DFT results

Calculations on germanium tetrafluoride (I-43m) (under an applied pressure of 2 GPa) with HSE06+D3 (remark: doubtful: two programs disagree under rev-vdW-DF2) yield a cell parameter a of 5.212 Å, a crystal density of 3.486 g/cc, a nearest-neighbor distance averaged over all atoms of 1.688 Å, a minimum distance from Ge to its nearest neighbors of 1.688 Å, a first-shell Ge bond distance (max.) of 1.688 Å and a ΔV/V of -13.77 %. In the lab, GeF4 (I-43m) at ambient pressure shows a = 5.485 Å (diffraction) and a density of 3.148 g/cm³ (solid).